First-principles data

At the HSE level, orthorhombic niobium oxynitride [#29] shows a computed band gap of 2.35 eV. In experiments on NbON (P21/c), the optical gap is 2.1 eV (at an unstated temperature, on a film). At the r²SCAN level, Sc2AsSe [P4/mmm] (spin-orbit: if heavy) shows a ρ_ph(300 K) along the best-conducting direction (r2SCAN, SOC-corrected where applicable) of 18.74 μΩ-cm, a maximum-to-minimum directional resistivity ratio from r2SCAN with any spin-orbit coupling correction of 1.13, a Ziman resistivity ρ_e-ph at T = 77 K of 2.51 μΩ-cm, a temperature coefficient of the phonon-limited resistivity at 300 K (r2SCAN, with any spin-orbit correction) of 0.373 % per K, a τ_Drude (300 K, r2SCAN, SOC-corrected where applicable) of 11.1 fs and a plasma energy ħω_p calculated with r2SCAN, including any SOC shift of 4.67 eV. According to r2SCAN+rVV10, CsNaY3(O2)F9 [Amm2] has a density of 4.10 g/cm^3, a signed distance to the hull of all other phases (positive above) of 101 meV atom⁻¹ and a cohesive energy of 5.52 eV/atom. According to Meep, on r2SCAN with the gap of HSE06, ZnTiN2 [Pna21] has an extinction ratio of the wire grid at 248 nm of 46.1 dB and a wire-grid polarizer transmittance at 248 nm of 31 %. According to r²SCAN, the (110) tetragonal MgZn3Be4Te8 surface [#81] has a surface energy σ of 0.37 J/m2. At the r²SCAN level, hexagonal RbB4N4 [#187] shows a ΔR between polarizations at 555 nm of 45 points. At the r²SCAN level, the (001) tetragonal Ba4NiP2 surface [#122] (NSP calculation) (remark: may be polar) shows a surface energy σ of 0.55 J/m2. At the HSE level, orthorhombic perovskite calcium titanate shows a computed band gap of 3.92 eV. Experimentally, it has a band gap of 3.24 eV (powder, diffuse reflectance). At the r²SCAN level, tetragonal FeCoB2 [#119] shows a density of 7.22 g/cm^3, a signed distance to the hull of all other phases (positive above) of 7 meV atom⁻¹, a cohesive energy of 5.71 eV/atom and a Fermi-level density of states of 0.26 per eV per atom. According to r²SCAN, La2Be2O5 [C2/c] has an ε_∞ of 4.23, a frequency of the softest optical mode at the Brillouin-zone center of 56 cm^-1, a maximum zone-center phonon frequency with LO-TO splitting of 909 cm^-1 and an average frequency ω_avg of the polar lattice vibrations of 76 cm^-1. According to r2SCAN+rVV10, orthorhombic Lu3AsSeS [#44] has a modulus of rigidity (G) of 58 GPa and a Young's modulus of 145 GPa. According to r²SCAN, cubic La3Sc2Al3O12 [#230] has a heat of formation of -3.65 eV/atom.